Task: estimate the HSE06 result for MgCrO₄ (Cmcm).
Answer: V/N 12.2 A^3/atom
Experimentally, it has a volume of 11.78 Å³/atom (diffraction).

Q: What does r2SCANh give for La₂ZnO₄ (Cmce)?
A: The V/N is 13.9 A^3/atom.

Q: What does r2SCAN give for calcite (CaCO₃)?
A: The V/N is 12.3 A^3/atom.
In experiments on CaCO3 (R-3c), the volume is 12.20 Å³/atom (diffraction).

Task: estimate the HSE06 result for TeSO₅ (P1̄).
Answer: V/N 14.2 A^3/atom

Q: What does optB86b-vdW give for AuGeTe (Pmn2₁)?
A: The V/N is 25.6 A^3/atom.

Q: What does r2SCAN give for Hf₂TiC₂ (C2/m)?
A: The V/N is 14.0 A^3/atom.

Q: What does r2SCAN give for ZrW₇ (P4/mmm)?
A: The V/N is 16.4 A^3/atom.

Task: estimate the r2SCAN+rVV10 result for NaInSe₂ (Fd3̄m).
Answer: V/N 23.4 A^3/atom
Experiment gives NaInSe2 (R-3m) a volume of 23.79 Å³/atom (diffraction).

Q: What does HSE06 give for CsCdP (P4/nmm)?
A: The V/N is 30.4 A^3/atom.

Task: estimate the r2SCAN+rVV10 result for SiO₂ (I4̄2d).
Answer: V/N 14.3 A^3/atom
Experiment gives SiO2 (P3221) a volume of 12.58 Å³/atom (298 K, diffraction).

Q: What does PBE0 give for TmBiO₃ (R3c)?
A: The V/N is 15.7 A^3/atom.

Q: What does PBEsol give for DyCoSn (Pnma)?
A: The V/N is 19.4 A^3/atom.
In experiments on it, the volume is 20.26 Å³/atom (diffraction).

Task: estimate the r2SCAN+rVV10 result for In5Se5Br (P21/m) (no spin).
Answer: V/N 26.8 A^3/atom
In experiments on In5Se5Br (Pmn21), the volume is 26.48 Å³/atom (diffraction).

Task: estimate the r2SCAN+rVV10 result for CdZn3Se4 (I-42m).
Answer: V/N 23.8 A^3/atom

Q: What does r2SCAN give for CaHf₂P₃ (P3̄m1)?
A: The V/N is 19.8 A^3/atom.

Task: estimate the r2SCAN result for ScZnGe (P6₃/mmc).
Answer: V/N 17.7 A^3/atom

Task: estimate the r2SCAN result for L12 TiPt₃.
Answer: V/N 15.1 A^3/atom
When TiPt3 (Pm-3m) is measured, the volume is 14.80 Å³/atom (diffraction).

Task: estimate the HSE06 result for CdZnSe2 (P-4m2).
Answer: V/N 25.9 A^3/atom

Q: What does r2SCAN0 give for calcium ferrite-type CaAl₂O₄ (Pnma)?
A: The V/N is 9.2 A^3/atom.
When CaAl2O4 (P21/c) is measured, the volume is 12.73 Å³/atom (diffraction).

Task: estimate the HSE06 result for Ba2InTaO6 (Fm-3m).
Answer: V/N 14.2 A^3/atom

Task: estimate the r2SCAN+U result for Zn2NiSeO6 (R3).
Answer: V/N 9.8 A^3/atom

Q: What does r2SCAN+rVV10 give for Mn (Im3̄m)?
A: The V/N is 14.7 A^3/atom.
When Mn (I-43m) is measured, the volume is 12.21 Å³/atom (298 K, diffraction).

Q: What does r2SCAN give for CaCu₄Al₈ (I4/mmm)?
A: The V/N is 15.1 A^3/atom.

Q: What does r2SCAN+rVV10 give for CdAlAsSe (R3m)?
A: The V/N is 25.1 A^3/atom.